{"compound": "W2Mo2Se3Te5", "space_group": "P3m1", "method": "rev-vdW-DF2", "cell volume per atom [Å³/atom]": 23.5}
{"compound": "tetragonal CHN", "system": "at 2 GPa", "method": "r2SCAN+D3(BJ)", "cell volume per atom [Å³/atom]": 10.9}
{"compound": "Sn4H8N2S2", "space_group": "C2/c", "system": "+1% biaxial strain in the (001) plane", "method": "r2SCAN+rVV10", "cell volume per atom [Å³/atom]": 16.6}
{"compound": "Ge6Se5Te", "space_group": "C2/m", "system": "-1% uniaxial strain along [010]", "method": "r2SCAN", "cell volume per atom [Å³/atom]": 23.6}
{"compound": "Au3AgIn3Sn2", "space_group": "C2221", "method": "PBEsol", "cell volume per atom [Å³/atom]": 23.0}
{"compound": "zinc telluride", "space_group": "P6_3mc", "system": "-1% biaxial strain in the (0001) plane", "method": "PBEsol", "cell volume per atom [Å³/atom]": 27.3, "expt.": "unstrained ZnTe (F-43m): volume = 28.22 Å³/atom (diffraction)"}
{"compound": "Ag4Au4Al", "space_group": "Cm", "system": "+2% biaxial strain in the (001) plane", "method": "EAM (force field)", "cell volume per atom [Å³/atom]": 16.9}
{"compound": "Au3ZnMn2", "space_group": "Cmmm", "method": "PBEsol", "cell volume per atom [Å³/atom]": 15.5}
{"compound": "MnAgGa2", "space_group": "P4/mmm", "method": "WC", "cell volume per atom [Å³/atom]": 14.6}
{"compound": "As4Te5", "space_group": "P2_1/m", "system": "at 0.5 GPa", "method": "HSE06+D3", "cell volume per atom [Å³/atom]": 32.0}
{"compound": "CoGa2O6", "space_group": "Pnnm", "method": "PET-OMat-S (machine-learned potential)", "cell volume per atom [Å³/atom]": 10.6}
{"compound": "Cu2PdSc2", "space_group": "I4/mmm", "method": "PBEsol", "cell volume per atom [Å³/atom]": 15.7}
{"compound": "ScGa2AlN4", "space_group": "Pm", "system": "at 4 GPa", "method": "r2SCAN", "cell volume per atom [Å³/atom]": 11.7}
{"compound": "stannite CdCu2SiTe4", "system": "-1.2% biaxial strain in the (110) plane", "method": "r2SCAN", "cell volume per atom [Å³/atom]": 27.6}
{"compound": "H2HgF4", "space_group": "C2/m", "method": "rev-vdW-DF2", "cell volume per atom [Å³/atom]": 12.1}
{"compound": "BaSBr", "space_group": "C2/m", "method": "LDA", "cell volume per atom [Å³/atom]": 29.7}
{"compound": "BiCu2BaSb", "space_group": "Pmmn", "method": "PBEsol", "cell volume per atom [Å³/atom]": 23.7}
{"compound": "GaPd3", "space_group": "P6_3/mmc", "method": "PBEsol", "cell volume per atom [Å³/atom]": 14.4}
{"compound": "A15 PtMo3", "method": "LDA", "cell volume per atom [Å³/atom]": 15.0, "expt.": "volume = 15.50 Å³/atom (diffraction)"}
{"compound": "AgK2", "space_group": "P6/mmm", "method": "r2SCAN+SOC", "cell volume per atom [Å³/atom]": 37.9}
{"compound": "Al3Ag2", "space_group": "I4/mmm", "method": "r2SCAN", "cell volume per atom [Å³/atom]": 16.8}
{"compound": "MnLiAgAsTe4", "space_group": "I-4", "method": "PET-OMat-S (machine-learned potential)", "cell volume per atom [Å³/atom]": 31.6}
{"compound": "AlGaN2", "space_group": "Cm", "system": "+0.75% biaxial strain in the (100) plane", "method": "MACE-MPA-0 (machine-learned potential)", "cell volume per atom [Å³/atom]": 11.3}
{"compound": "InZr6Hf", "space_group": "Amm2", "system": "+0.8% uniaxial strain along [001]", "method": "HSE06", "cell volume per atom [Å³/atom]": 23.0}
{"compound": "AlWGe", "space_group": "I4mm", "method": "PBEsol+SOC", "cell volume per atom [Å³/atom]": 14.9}
{"compound": "PbGe2Se3", "space_group": "P2_1/m", "method": "PBEsol", "cell volume per atom [Å³/atom]": 23.9}
{"compound": "FeMgLiO3", "space_group": "Imm2", "system": "-0.75% uniaxial strain along [001]", "method": "PET-OMat-S (machine-learned potential)", "cell volume per atom [Å³/atom]": 9.3}
{"compound": "La2NiSb", "space_group": "Pnma", "method": "HSE12", "cell volume per atom [Å³/atom]": 27.7}
{"compound": "PtMn3", "space_group": "Pm-3m", "system": "spins 120° order", "method": "PBEsol", "cell volume per atom [Å³/atom]": 12.4}
{"compound": "C31H19N3", "space_group": "Cc", "system": "-0.5% biaxial strain in the (001) plane", "method": "r2SCAN+D3(BJ)", "remark": "doubtful: the cell isn't fully relaxed", "cell volume per atom [Å³/atom]": 9.9, "expt.": "unstrained C31H19N3 (Cc): volume = 10.31 Å³/atom (102 K, diffraction)"}
{"compound": "Ba2HFBr2", "space_group": "P-4m2", "method": "r2SCANh", "cell volume per atom [Å³/atom]": 25.4}
{"compound": "Al5Cu3Ag2", "space_group": "Cm", "system": "-0.8% biaxial strain in the (100) plane", "method": "PET-OMAD-S (machine-learned potential)", "cell volume per atom [Å³/atom]": 14.9}